Simulation summary

barium mercury tin sulfide (BaHgSnS₄) [Ama2, No. 40] by r2SCAN+rVV10 => volume per atom 27.9 Å³/atom; vs measured: BaHgSnS4 (Pnn2): volume = 27.66 Å³/atom (diffraction)
titanium tin oxide (Ti₄SnO₁₀) [P-1, No. 2] by r²SCAN => volume per atom 10.8 Å³/atom
Ba₂Cl₂NiO₁₀Te₄ [P-1, No. 2] by r2SCAN+U => volume per atom 18.6 Å³/atom
strontium lanthanum phosphide (Sr₃LaP₃) [P2₁3, No. 198] by r2SCAN+rVV10 => volume per atom 27.6 Å³/atom
alpha-AgO₃V by r²SCAN => volume per atom 14.4 Å³/atom; vs measured: volume = 14.08 Å³/atom (diffraction)
silver palladium fluoride (Ag₆PdF₁₂) [R-3, No. 148] by r²SCAN => volume per atom 14.7 Å³/atom
O₅Se₂Ti₂Y₂ [I4/mmm, No. 139] by r²SCAN => volume per atom 15.8 Å³/atom
rubidium lithium gallium fluoride (Rb₂LiGaF₆) [R-3m, No. 166] by r²SCAN => volume per atom 14.0 Å³/atom; vs measured: volume = 14.17 Å³/atom (diffraction)
rubidium niobium telluride (RbNbTe₂) [P-6m2, No. 187] by r2SCAN+rVV10 => volume per atom 29.1 Å³/atom
CuHfF6 [C2/m] by r²SCAN => volume per atom 15.6 Å³/atom
Sb4As2Se3 [C2/m] by r2SCAN+rVV10 => volume per atom 27.7 Å³/atom
Y3ONS2 [C2/m] by r²SCAN => volume per atom 19.4 Å³/atom
GeS₆Si₂ [C2/c, No. 15] by r²SCAN => volume per atom 22.9 Å³/atom
Li2RuF6 [P42/mnm] by r²SCAN => volume per atom 10.7 Å³/atom
O3-CoNaO₂ [R-3m, No. 166] by r2SCAN+U => volume per atom 9.3 Å³/atom
calcium iron oxide (Ca₄Fe₉O₁₇) [P1, No. 1] by r2SCAN+U => volume per atom 11.9 Å³/atom
Ba₃P₆Si₄ [P2₁/m, No. 11] by r²SCAN => volume per atom 24.4 Å³/atom; vs measured: volume = 23.99 Å³/atom (diffraction)
tetragonal O₅PV₂ by r2SCAN+U => volume per atom 11.3 Å³/atom
elpasolite Cs₂F₆NaSc by r²SCAN => volume per atom 17.2 Å³/atom
RbSc(SeO3)2 [P63mc] by r²SCAN => volume per atom 16.8 Å³/atom; vs measured: volume = 16.57 Å³/atom (298 K, diffraction)
magnesium ruthenium hydride (Mg₂RuH₄) [Cmcm, No. 63] by r²SCAN => volume per atom 10.0 Å³/atom; vs measured: volume = 10.00 Å³/atom (diffraction)
silver copper indium selenide (AgCuIn₂Se₄) [I-42m, No. 121] by r2SCAN+rVV10 => volume per atom 25.8 Å³/atom
ClOTi [Pmmn, No. 59] by r2SCAN+U+rVV10 => volume per atom 17.1 Å³/atom; vs measured: volume = 17.06 Å³/atom (diffraction)
In2Sn3S7 [P21/m] by r²SCAN => volume per atom 23.2 Å³/atom